β-tin elemental silicon / PET-OMAD-S (machine-learned potential) (remark: without LO-TO splitting) / top optical phonon 341 cm-1; vs experiment: Si (diamond cubic, Fd-3m): highest zone-centre phonon 520 cm⁻¹ (single crystal, micro-Raman)
PbGeS4 (Cmmm) / GGA-PBE / lowest optical phonon at the zone centre (negative if imaginary) -120.3 cm⁻¹
gadolinium silver carbide Gd2AgC10 (Cmmm) / PBE+U / lattice constant a 5.411 Å / lattice constant b 16.07 Å / lattice constant c 3.445 Å
Mg14AgSb (P-6m2), +1% uniaxial strain along [0001] / SevenNet-l3i5 (machine-learned potential) / energy relative to the unstrained cell 0.138 meV/atom / uniaxial stress, positive in tension 0.220 GPa
LiZnP (lithium zinc phosphide) (F-43m) / r2SCAN+rVV10 / theoretical band gap 1.5 eV; vs experiment: band gap 2.04 eV (direct)
hawleyite (cadmium monosulfide), under uniaxial strain of +3% in the [001] direction, other dimensions fixed / GGA-PBEsol / energy relative to the unstrained cell 4.349 meV/atom / uniaxial stress, positive in tension 2.176 GPa
ordered Si0.5Ge0.5O2 (Cmmm), (001) in-plane biaxial strain of -1.5% / rigid-ion Morse (force field) / volume 9 Å³/atom
lead strontium titanium oxide PbSrTi2O6 (P4mm), at the lattice parameters of BaSrTi2O6 / GGA-PBEsol (remark: without LO-TO splitting) / top optical phonon 764 cm-1
In3GaSbAs3 (Pm), -0.75% biaxial strain in the (001) plane / HSE03 (remark: doubtful: the step to a band edge, which was taken from another method's bands, may not hold here) / theoretical band gap 0.0 eV
intermetallic AuCuSn2 (P-3m1) / GGA-PBE (remark: doubtful: it includes the strain energy of another functional's geometry) / energy of formation -0.1 eV/atom
titanium molybdenum nitride TiMoN2 (P-3m1), 5 GPa / PBE+SOC / density of states within about 0.2 eV of the Fermi level 0.260 states/eV per atom
TiNbMo2 (Imm2), +1.6% uniaxial strain along [100], other dimensions held / GGA-PBE / density of states within about 0.2 eV of the Fermi level 0.906 states/eV per atom / mean Fermi velocity 4.021 10⁵ m/s / energy relative to the unstrained cell 4.322 meV/atom / uniaxial stress, positive in tension 4.782 GPa
RuRhCo2Al4 (Pmm2), +1.5% uniaxial strain along [001], other dimensions held / GGA-PBEsol / theoretical band gap 0.0 eV
Ga3PAs2 (P3m1) / revPBE (remark: without LO-TO splitting) / top optical phonon 341 cm-1
TaC (tantalum(IV) carbide) (P6_3mc) / GGA-PBE / volume 14 Å³/atom; vs experiment: TaC (Fm-3m): volume 11.04 Å³/atom (diffraction)
Zr3Ge3N8 (R-3m) / GGA-PBEsol / elastic constant C13 135.4 GPa / elastic constant C33 371.7 GPa / elastic constant C44 63.11 GPa / Poisson's ratio (Hill average) 0.336 / longitudinal speed of sound in a polycrystal 7.117 km/s / transverse speed of sound in a polycrystal 3.540 km/s